DFT results

We ran DFT (PBEsol) on orthorhombic WTiO₅ [No. 31] and found that its volume is 13.1 Å³ per atom.
When α-quartz SiO₂ [No. 152] (biaxially strained by -1% in the (0001) plane) is calculated with PET-OMat-S+D3(BJ) (machine-learned potential), the volume is 12.4 Å³ per atom. Measurements on unstrained SiO2 (P3221) find a volume of 12.56 Å³/atom (298 K, diffraction).
When monoclinic NbTa₂PO₁₀ [No. 6] is calculated with PET-OMAD-S (machine-learned potential), the volume is 12.9 Å³ per atom.
We ran WC on macedonite (TiPbO₃) and found that its volume is 12.3 Å³ per atom. Experimentally, TiPbO3 (P4mm) has a volume of 12.63 Å³/atom (diffraction).
We ran DFT-LDA on alpha-AlH₃ and found that its volume is 7.8 Å³ per atom. Measurements on AlH3 (Pnnm) find a volume of 9.52 Å³/atom (293 K, diffraction).
When monoclinic CuCo [No. 12] (C2/m-ordered) is calculated with PET-OMat-S (machine-learned potential), the volume is 11.3 Å³ per atom.
When orthorhombic Mn₂Ca₃O₇ [No. 36] is calculated with r2SCAN meta-GGA, the volume is 11.1 Å³ per atom. In experiments on it, the volume is 11.10 Å³/atom (298 K, diffraction).
When hexagonal ZnPbS₂ [No. 187] is calculated with rev-vdW-DF2, the volume is 27.7 Å³ per atom.
We ran PET-OMat-S (machine-learned potential) on monoclinic RuMoSe₂Te₂ [No. 10] (1 GPa) and found that its volume is 21.5 Å³ per atom.
When monoclinic WTa₂C₃ [No. 12] (15 GPa) is calculated with r2SCAN meta-GGA, the volume is 10.4 Å³ per atom.
We ran GFN1-xTB (tight binding) on Ga3AlP2As2 [I212121] and found that its volume is 22.7 Å³ per atom.
When TiO₂-II [No. 60] (under uniaxial strain of +1% in the [001] direction) is calculated with MACE-MPA-0 (machine-learned potential), the volume is 10.6 Å³ per atom. Experiment gives unstrained TiO2 (P42/mnm) a volume of 10.40 Å³/atom (diffraction).